Computed values

[MACE-MPA-0 (machine-learned potential)] Li2PbNAs (P4/mmm), -0.5% biaxial strain in the (001) plane: lowest ω_opt(Γ) (< 0 if imaginary) = -60.35 cm^-1
[PBE+D3] monoclinic In4AsPSb2 (Pm): mean atomic volume = 31.5 A^3/atom
[r2SCAN] monoclinic In2GeSiO7 (Cm), +1.5% biaxial strain in the (001) plane: mean atomic volume = 12.7 A^3/atom
[vdW-DF-cx] 1T-TiSe2 (P-3m1), +1% biaxial strain in the (0001) plane, other dimensions held: near-Fermi-level density of states (DOS, window half-width ≈ 0.2 eV) = 0.274 states/eV per atom, mean Fermi velocity ⟨v_F⟩ = 3.485 10⁵ m/s, energy relative to the unstrained structure = 2.027 meV atom⁻¹, average in-plane normal stress (+ tensile, − compressive) = 1.464 GPa
[r²SCAN+rVV10] hexagonal Cd3B2Ge3C2 (P-6m2): near-Fermi-level density of states (DOS, window half-width ≈ 0.2 eV) = 0.315 states/eV per atom
[PBE] Hg3Cd (P63/mmc) (remark: doubtful): mean atomic volume = 26.7 A^3/atom
[SevenNet-l3i5 (machine-learned potential)] trigonal Ga3AlN4 (P3m1): mean atomic volume = 11.4 A^3/atom
[HSE06@PBE] InHF2 (P4/mmm): theoretical VBM–CBM gap = 2.33 eV
[HSE06] orthorhombic MgMnF4 (Cmmm): magnetic moment = 0.83 μ_B/atom
[PET-OMAD-S (machine-learned potential)] Au2Na (Fd-3m), +0.75% uniaxial strain along [110]: mean atomic volume = 19.8 A^3/atom [observed: unstrained Au2Na (Fd-3m): volume = 20.16 Å³/atom (diffraction)]
[rev-vdW-DF2] monoclinic Ge4SSeTe2 (Pm), at 4.5 GPa: c-axis lattice parameter = 10.80 Å, ρ = 6.083 g/cc, mean NN distance = 2.603 Å, minimum first-shell coordination distance d_min of Te = 2.733 Å, ΔV/V = -12.01 %
[r2SCAN] SnGeSi14 (P-4m2): a = 7.813 Å, c-axis lattice parameter = 5.512 Å, ρ = 2.884 g/cc, mean NN distance = 2.374 Å
[PET-OMAD-S (machine-learned potential)] TiMoCN (P3m1) (remark: without LO-TO splitting): highest optical phonon frequency at Γ = 726 cm^-1
[HSE03] trigonal InAl2As2P (P3m1): theoretical VBM–CBM gap = 1.45 eV
[r2SCAN] trigonal InGa3As2Sb2 (P3m1), +2.4% biaxial strain in the (0001) plane: energy relative to the unstrained structure = 11.67 meV atom⁻¹, average in-plane normal stress (+ tensile, − compressive) = 2.718 GPa
[PW91] tetragonal Rb3VSe4 (I-42m) (remark: doubtful: it includes the strain energy of another functional's geometry): ΔE_f = -1.00 eV atom⁻¹